Calculated properties

orthorhombic PdPtSi₂ (Pmc2₁) was studied in PBEsol (remark: without LO-TO splitting), where its highest Γ-point phonon frequency equals 395 cm⁻¹. Within PBEsol, rhombohedral Ca₂PtCu₃ (R3̄m) is found to have an intrinsic resistivity at 300 K of 20.9 micro-ohm cm. triclinic ordered CaZn₀.₂₅Hg₀.₇₅As (P1) was studied in r2SCAN, where its V/N equals 25.0 Å³ per atom. rhombohedral LaAgNiZn (R3m) was studied in vdW-DF, where its average DOS within approximately ±0.2 eV of the Fermi level equals 0.643 states/eV per atom and its mean magnitude of the group velocity on the Fermi surface equals 4.470 10⁵ m/s. antiperovskite Ni₃InN was studied in PBEsol+SOC, where its average DOS within approximately ±0.2 eV of the Fermi level equals 0.394 states/eV per atom. Zr2N2Se (P63/mmc) (at 12 GPa) was studied in HSE06, where its lattice constant a equals 3.568 Å, its length of lattice vector c equals 12.88 Å, its density equals 6.772 g/cm³, its average nearest-neighbor distance equals 2.247 Å, its smallest first-neighbour distance of selenium equals 2.825 Å and its longest Se–neighbour distance in the first coordination sphere equals 3.131 Å. Experimentally, Zr2N2Se (P63/mmc) at ambient pressure has a = 3.64, c = 13.164 Å. trigonal Hg₂Zn₄S₃Se₃ (P3m1) (+1% uniaxial strain along [0001]) was studied in PET-OMAD-S (machine-learned potential), where its lowest zone-center optical phonon frequency (negative if imaginary) equals 22.06 cm⁻¹. Within PBEsol, triclinic BaAl₂SiSe₆ (P1) (+1.2% biaxial strain in the (010) plane) is found to have an E_strain of 1.285 meV per atom and an average in-plane stress (tensile positive) of 0.648 GPa.